First-principles data

H3PO4 in P21/c, monoclinic was studied in revPBE+D3, where its mean atomic volume equals 10 Å³ per atom. Experimentally, it has a volume of 9.77 Å³/atom (295 K, diffraction).

Within LDA, BaTi5O11 in P21/c, monoclinic is found to have a mean atomic volume of 11 Å³ per atom. When BaTi5O11 (P21/c) is measured, the volume is 11.77 Å³/atom (diffraction).

Within r²SCAN+D3, Li2B4O7 in I41cd, tetragonal is found to have a shear modulus of a randomly oriented polycrystal of 47.5 GPa, an aggregate Young's modulus of 105 GPa, an isotropic Poisson ratio ν of 0.103, an elastic stiffness constant C11 of 139 GPa, an elastic stiffness constant C12 of -5.8 GPa and an elastic stiffness constant C13 of 26.8 GPa. Measurements on it find a C11 of 130.9 GPa (tetragonal), a C12 of 3.57 GPa (tetragonal (4mm), single crystal) and a C13 of 29.7 GPa (single crystal, 298 K).

Within AM05, K2AgVS4 in Fddd, orthorhombic is found to have a mean atomic volume of 26 Å³ per atom. Experimentally, it has a volume of 26.18 Å³/atom (diffraction).